Calculated properties

[GGA-PBEsol] NiO (space group R-3m), under uniaxial strain of -1% in the [1-100] direction: volume = 8.7 Å³ per atom; vs experiment: unstrained NiO (Fm-3m): volume = 9.12 Å³/atom (diffraction)
[PET-OMat-S (machine-learned potential)] In5P4As (space group R3m): elastic constant C44 = 26.47 GPa, Poisson's ratio (Hill average) = 0.273, Vickers hardness (empirical estimate) = 4.501 GPa, longitudinal speed of sound in a polycrystal = 4.489 km/s, transverse speed of sound in a polycrystal = 2.507 km/s, elastic Debye temperature = 276.8 K